Within HSE06 hybrid DFT, a germanium-on-phosphorus substitution in Ag3PO4 [P-1, #2] (1 in 4) is found to have a calculated width of the largest electronic gap close to EF of 1.548 eV and a calculated HOMO-LUMO gap of 0.000 eV.
Within r2SCAN meta-GGA, a neutral vacancy on the barium sublattice (site 2 of 2) in Ti2ZrBa3O9 [Amm2, #38] (30-atom cell) is found to have a calculated width of the largest electronic gap close to EF of 2.824 eV and a calculated HOMO-LUMO gap of 0.000 eV.
Cu2ZnSnS4 [P-42m] was studied in r2SCAN meta-GGA, where its calculated width of the largest electronic gap close to EF equals 0.219 eV and its calculated HOMO-LUMO gap equals 0.219 eV.
Within HSE06 hybrid DFT, an erbium-on-magnesium substitution in MgCN2 [R-3m, #166] (1 in 16) (remark: doubtful: the k-points may have missed a band edge, or a crossing of bands) is found to have a calculated width of the largest electronic gap close to EF of 4.845 eV and a calculated HOMO-LUMO gap of 0.846 eV.
Within HSE06+D3(BJ), anorpiment (As2S3) [P-1, #2] is found to have a calculated width of the largest electronic gap close to EF of 2.628 eV and a calculated HOMO-LUMO gap of 2.628 eV. In the lab, As2S3 (amorphous) shows an optical gap of 2.34 eV (optical absorption).
A selenium-on-sulfur substitution (site 7 of 7) in W4S7Te [Pm, #6] (1 in 28) was studied in M06-2X, where its calculated width of the largest electronic gap close to EF equals 3.200 eV and its calculated HOMO-LUMO gap equals 3.200 eV.
Within HSE06 hybrid DFT, a neutral Sb-on-Co antisite (7-fold site) in Nb4Co5Sb5 [I-4] (28-atom cell) (remark: doubtful: a hybrid seldom loses a moment, so this one has probably kept a false state from its start) is found to have a calculated width of the largest electronic gap close to EF of 0.381 eV, a calculated HOMO-LUMO gap of 0.000 eV, a net magnetic moment of the simulation cell (spin only) of 0.000 μB and a maximum atom-resolved spin moment of 0.029 μB.
Within HSE06 hybrid DFT, Ca2BaP2 [P-3m1, #164] is found to have a calculated width of the largest electronic gap close to EF of 2.227 eV and a calculated HOMO-LUMO gap of 2.227 eV.
A neutral S interstitial in Cd3Zn4S7 [Cm] (28-atom cell) was studied in HSE12s, where its calculated width of the largest electronic gap close to EF equals 2.624 eV and its calculated HOMO-LUMO gap equals 2.624 eV.
Within DFT (PBEsol), a silicon-on-indium substitution (site 3 of 6) in a sheet of Ga2In6TeSe7 (1 in 12) is found to have a calculated width of the largest electronic gap close to EF of 1.362 eV and a calculated HOMO-LUMO gap of 0.000 eV.
Within GW (G₀W₀@r²SCAN), a neutral vacancy on the iron sublattice in FeMgLiO3 [C2, #5] (36-atom cell) is found to have a calculated width of the largest electronic gap close to EF of 1.766 eV and a calculated HOMO-LUMO gap of 1.766 eV.
Br substituting for O (site 2 of 2) in MgTa2O6 [P42/mnm] (1 in 24) was studied in DFT (PBEsol), where its calculated width of the largest electronic gap close to EF equals 2.799 eV and its calculated HOMO-LUMO gap equals 0.000 eV. Experiment gives MgTa2O6 (P42/mnm) an optical gap of 4.28 eV (at an unstated temperature, from the absorption edge in transmission, on a single crystal).
Within HSE06 hybrid DFT, a neutral S vacancy (9-fold site) in Bi2OS2 [Cmc21] (30-atom cell) is found to have a calculated width of the largest electronic gap close to EF of 0.948 eV and a calculated HOMO-LUMO gap of 0.948 eV. In the lab, undoped Bi2OS2 (tetragonal layered, CeOBiS2 type, P4/nmm) shows a band gap of 0.99 eV (powder, diffuse reflectance).
Within SCAN0, Pb substituting for Sn (next to 3 S and 3 Se) in ZrSn2S2Se4 [P3m1] (1 in 8) (remark: doubtful) is found to have a calculated width of the largest electronic gap close to EF of 1.274 eV and a calculated HOMO-LUMO gap of 1.274 eV.
Within HSE06 hybrid DFT, a neutral vacancy on the bismuth sublattice in BiCaBaBr [R-3m, #166] (32-atom cell) (remark: doubtful) is found to have a calculated width of the largest electronic gap close to EF of 0.765 eV.
Within HSE06 hybrid DFT, a zinc-on-magnesium substitution in CaIrO3-type MgGeO3 (1 in 6) is found to have a calculated width of the largest electronic gap close to EF of 4.572 eV and a calculated HOMO-LUMO gap of 4.572 eV. In experiments on undoped MgGeO3 (Pbca), the optical gap is 5.68 eV (polycrystal, 295 K, diffuse reflectance).
Within HSE06 hybrid DFT, a freestanding sheet of InAsS3 is found to have a calculated width of the largest electronic gap close to EF of 1.627 eV and a calculated HOMO-LUMO gap of 1.627 eV.
A sulfur-on-oxygen substitution (site 1 of 2) in Rh4BaO8 [R-3m, #166] (1 in 16) was studied in DFT (PBEsol), where its calculated width of the largest electronic gap close to EF equals 0.942 eV and its calculated HOMO-LUMO gap equals 0.000 eV.
A neutral vacancy on the tin sublattice in SnPb2Br6 [R-3m, #166] (36-atom cell) was studied in DD-RSH-CAM, where its calculated width of the largest electronic gap close to EF equals 2.636 eV and its calculated HOMO-LUMO gap equals 2.636 eV.
A selenium-on-oxygen substitution in α-quartz SiO2 (1 in 18) was studied in DFT (PBEsol), where its calculated width of the largest electronic gap close to EF equals 4.044 eV and its calculated HOMO-LUMO gap equals 4.044 eV. Measurements on undoped SiO2 (quartz, P3121) find a band gap of 9.0 eV (approximate).
Within HISS, a phosphorus-on-arsenic substitution (site 2 of 2) in a sheet of As2S2Se (1 in 8) is found to have a calculated width of the largest electronic gap close to EF of 3.370 eV and a calculated HOMO-LUMO gap of 3.370 eV.
A phosphorus-on-selenium substitution (site 3 of 5) in Cd6Se5Te [Pm, #6] (1 in 10) was studied in HSE06 hybrid DFT (remark: doubtful), where its calculated width of the largest electronic gap close to EF equals 1.001 eV, its net magnetic moment of the simulation cell (spin only) equals 0.000 μB and its maximum atom-resolved spin moment equals 0.000 μB.
Within HSE06 hybrid DFT, Au substituting for Ge in MgGeP2 [I-42d] (1 in 8) is found to have a calculated width of the largest electronic gap close to EF of 1.586 eV and a calculated HOMO-LUMO gap of 0.000 eV. Experiment gives undoped MgGeP2 (sphalerite, F-43m) a band gap of 2.0 eV.
Within rev-vdW-DF2, a niobium-on-tin substitution in SnZnCdSe4 [I-4, #82] (1 in 5) (remark: doubtful: the moment doesn't fit the electron count, so bands are partly filled on this k-mesh) is found to have a calculated width of the largest electronic gap close to EF of 1.096 eV and a calculated HOMO-LUMO gap of 0.000 eV.